With MACE-MPA-0 (machine-learned potential), we obtain for MgLa2ZrO6 (P2_1/c, no. 14) (-0.75% uniaxial strain parallel to [100]) a V/N of 13.6 Å³/atom.

With HSE, we obtain for Ga4Sb3Bi (P-4m2, no. 115) (remark: doubtful: the k-mesh, or the interpolation on it, may be too coarse) a computed minimum direct band gap of 0.158 eV.

With GGA-PBE, we obtain for GeNbAsO6 (P312, no. 149) a V/N of 12.6 Å³/atom.

With DFT-LDA, we obtain for chalcopyrite AgInSe2 (I-42d) a V/N of 27.0 Å³/atom. In the lab, AgInSe2 (I-42d) shows a volume of 27.27 Å³/atom (diffraction).

With GGA-PBEsol, we obtain for HfZrMo2N4 (C2, no. 5) a V/N of 10.6 Å³/atom.

With MACE-MPA-0 (machine-learned potential), we obtain for ordered NiP0.5As0.5 (C2/m, no. 12) a lowest zone-centre optic mode frequency (negative when imaginary) of 65.42 cm^-1.

With SevenNet-l3i5 (machine-learned potential), we obtain for CdSnSb2 (R3m) (remark: without LO-TO splitting) a highest Γ-point phonon frequency of 174 cm^-1.

Calculations on TlAlSe2 (I4/mcm, no. 140) (+2.25% (100) biaxial strain) with GGA-PBEsol yield a lattice parameter c of 6.473 Å, a theoretical density of 6.221 g cm⁻³, an average nearest-neighbor distance of 2.636 Å, a shortest Se–neighbor distance in the first coordination shell of 2.435 Å, a longest Se–X distance (X = first-shell neighbor) of 2.435 Å and a strain perpendicular to the (100) plane of -1.613 %. Experiment gives unstrained TlAlSe2 (I4/mcm) a = 8.131, c = 6.325 Å.

With PET-OMAD-S+D3(BJ) (machine-learned potential), we obtain for InB7N8 (Cm, no. 8) a lowest zone-centre optic mode frequency (negative when imaginary) of 53.55 cm^-1.

With SevenNet-l3i5 (machine-learned potential), we obtain for CuGaF4 (R-3m, no. 166) (remark: without LO-TO splitting) a highest Γ-point phonon frequency of 436 cm^-1.

Calculations on Nb4VSe8 (P6_3/mmc, no. 194) (at 8 GPa) with GGA-PBEsol yield a near-Fermi-level density of states (DOS, window half-width ≈ 0.4 eV) of 0.376 states/eV per atom, a spin polarization near the Fermi level of 38.60 % and a maximum spin magnetic moment on a single atom of 1.308 Bohr magnetons.

Calculations on VPt7Si5Ge3 (Pm, no. 6) with PET-OMat-S (machine-learned potential) yield a formation enthalpy of -0.54 eV/atom.